When a freestanding sheet of ordered Hf0.5Zr0.5BiBr (in-plane εxx = εyy = +1.5%) is calculated with WC, the DOS within ~0.2 eV of EF is 0.513 states/eV per atom. We ran PBE+D3(BJ) on SbBr4 (Cmmm) and found that its atomic volume is 32 Å3/atom. We ran GGA-PBE on Sr3HfTi2O9 (P-3m1) and found that its directional harmonic mean hole mass ⟨1/mh*⟩⁻¹ is 1.131 mₑ. We ran GGA-PBE on KBiTe2 (R-3m) (remark: doubtful) and found that its εs is 34. When tetrataenite (NiFe) (+3% uniaxial strain parallel to [001]) is calculated with GGA-PBEsol, the atomic volume is 11 Å3/atom. When unstrained NiFe (P4/mmm) is measured, the volume is 11.49 Å³/atom (diffraction). When SrZnSbF (P4/nmm) is calculated with GGA-PBEsol, the atomic volume is 21 Å3/atom. When ordered Ga0.5Al0.5N (P3m1) is calculated with GGA-PBE, the a-axis lattice constant is 3.172 Å, the length of lattice vector c is 20.56 Å, the D_calc is 4.624 g/cm^3, the mean nearest-neighbor separation is 1.923 Å, the d_min(Ga–first shell) is 1.947 Å and the longest Ga bond length in the first coordination shell is 1.986 Å. When ScGe2SbTe5 (P3m1) ((0001)-plane biaxial strain: -2.4%) is calculated with LDA (remark: doubtful: the gap is so narrow that the bands may be crossed or inverted), the calculated energy band gap is 0.0 eV. When ZrGeO4 (P-4m2) is calculated with LDA, the E_f is -2.7 eV atom⁻¹. We ran AM05 on YH3 (Fm-3m) (-2.4% biaxial strain in the (001) plane) and found that its atomic volume is 8 Å3/atom. In the lab, unstrained YH3 (P-3c1) shows a volume of 9.57 Å³/atom (diffraction). When ordered K0.5Na0.5AlTe2 (I422) is calculated with PET-OMAD-S (machine-learned potential), the Hill shear modulus is 13.82 GPa, the Hill-averaged Young's modulus is 34.19 GPa, the elastic constant C11 is 33.25 GPa, the elastic constant C12 is 17.27 GPa, the elastic constant C13 is 7.74 GPa and the elastic constant C33 is 66.53 GPa. We ran GLLB-SC on zinc-blende CdTe (F-43m) (-1.2% uniaxial strain along [111]) and found that its calculated direct band gap is 1.282 eV. As measured, unstrained CdTe (F-43m) has a band gap of 1.44 eV (298 K). When Ag2MnOF4 (Cmcm) is calculated with PBE+U, the maximum atom-resolved spin moment is 4.530 Bohr magnetons. We ran GGA-PBE on Pt5Ni3Ge2Si6 (Pm) (+1.5% uniaxial strain along [100]) and found that its longest Ge bond length in the first coordination shell is 2.867 Å and its mean strain normal to the load axis is -0.467 %. When chalcopyrite CdSnAs2 (I-42d) is calculated with SevenNet-l3i5+D3(BJ) (machine-learned potential), the lowest optical-branch frequency at the BZ center (negative for an imaginary mode) is 38.62 cm⁻¹. We ran GGA-PBEsol on Cr2Tl (I4/mmm) and found that its DOS within ~0.2 eV of EF is 0.926 states/eV per atom and its mean magnitude of the group velocity on the Fermi surface is 2.970 10⁵ m/s.